crystal  space group  case  theory  remark  result  measured
Au3Ca2Sr  P4/mmm, no. 123  on the lattice of SrCa2Zn3  HSE06  -  calculated electronic band gap 0.00 eV  -
RuAsSe  P21/c, no. 14  -  PBEsol  without LO-TO splitting  highest Γ-point phonon frequency 311 1/cm  -
Ag3Tl2BiO6  C2/m  +1.6% biaxial strain in the (100) plane  r2SCAN  -  calculated Eg^dir 1.645 eV  -
AlB3N4  P-43m, no. 215  +1.5% uniaxial strain along [111]  LDA  -  volume per atom 6.9 Å³/atom  -
NiCoTaHf  Amm2, no. 38  -  PBEsol  -  formation energy per atom -0.36 eV atom⁻¹  -
PbSn2SiO8  C2/m, no. 12  on the lattice of Sn2GeSiO8  r2SCAN  doubtful: two programs disagree under PBEsol  calculated Eg^dir 1.996 eV  -
In3Ga2PAs4  Imm2  -  r2SCAN  without LO-TO splitting  highest Γ-point phonon frequency 327 1/cm  -
In2Na2S3Se  C2, no. 5  on the lattice of Ag2In2S3Se  HSE06  -  calculated electronic band gap 3.17 eV  unstrained NaInS1.5Se0.5 (alloy, R-3m): band gap 2.89 eV (optical reflectance)
Sc2YLa3Se3S3  Cm, no. 8  -  LDA  doubtful: it includes the strain energy of another functional's geometry  formation energy per atom -2.06 eV atom⁻¹  -
orthorhombic SiS2  Ibam  -  r2SCAN+D4  -  volume per atom 24.5 Å³/atom  volume 24.65 Å³/atom (diffraction)
TlCs3F4  R3m, no. 160  -  PBEsol+D3(BJ)  -  volume per atom 24.5 Å³/atom  -
TiSi2C3  P3m1  -  r2SCAN  -  harmonic average of the effective mass of holes over crystal directions 0.779 m0  -
Ac2SeSBr2  P-4m2, no. 115  -  r2SCAN  -  density ρ 6.018 g/cm3; average nearest-neighbor distance ⟨dNN⟩ 3.142 Å; average distance between S and its 4 nearest neighbours 3.025 Å; average distance between Se and its 4 nearest neighbours 3.025 Å  -
W3S8O  Cmmm, no. 65  at 6 GPa  r2SCAN  -  unit-cell parameter a 8.882 Å; cell parameter along the b axis 15.34 Å; c-axis length 4.344 Å; density ρ 4.625 g/cm3; average nearest-neighbor distance ⟨dNN⟩ 2.232 Å; shortest O nearest-neighbour distance 2.172 Å  -
TiCaLa2O6  R-3, no. 148  -  PBEsol  -  formation energy per atom -3.38 eV atom⁻¹  -
LiRh3Ca2  R-3m, no. 166  -  PET-OMat-S (machine-learned potential)  -  volume per atom 18.2 Å³/atom  -
Cu2Al2SO3  Cm  -  HSE06  doubtful: it includes the strain energy of another functional's geometry  formation energy per atom -1.70 eV atom⁻¹  -
CuScSeTe  R-3m, no. 166  -  MACE-MPA-0 (machine-learned potential)  -  bulk modulus K 29 GPa  -
Nb3In  P4/mmm  -  r2SCAN+SOC  -  electronic density of states near the Fermi level (within about 0.2 eV) 0.599 states/eV per atom  -
SnLiPd2  Fm-3m, no. 225  -  HSE06  -  calculated electronic band gap 0.00 eV  -
InAl5Ga2N8  Pm, no. 6  -  r2SCAN  -  effective mass of electrons 0.26 m0  -
MgPb3SeSTe2  Pm  -  r2SCAN  -  ⟨d⟩ from the Pb site to its 4 NNs 3.067 Å  -
InNi2PdSb  P3m1, no. 156  at 2.5 GPa  HSE06  -  calculated electronic band gap 0.00 eV  -
CdMg6O7  R-3m, no. 166  -  HSE06  -  calculated electronic band gap 4.09 eV  -